Calculated properties

According to hybrid DFT (HSE06), zinc-blende LiF has a calculated minimum direct band gap of 10.03 eV. In the lab, LiF (Fm-3m) shows a band gap of 14.0 eV.
According to r2SCAN+D3(BJ), monoclinic BiSb$_3$Se$_4$Te$_2$ in Pm, monoclinic has a calculated minimum direct band gap of 0.684 eV.
According to hybrid DFT (HSE06), tetragonal LiAgGa$_2$Se$_4$ (lithium silver gallium selenide) in I$\bar{4}$2m, tetragonal has a calculated minimum direct band gap of 1.714 eV. In experiments on Li0.5Ag0.5GaSe2 (alloy, I-42d), the band gap is 2.2 eV.
At the hybrid DFT (HSE06) level, tetragonal ZnGa$_2$GeN$_4$ in I$\bar{4}$2m, tetragonal (under biaxial strain of +1.5% in the (001) plane) shows a calculated minimum direct band gap of 2.834 eV. When unstrained ZnGa2GeN4 (alloy, P63mc) is measured, the band gap is 3.02 eV.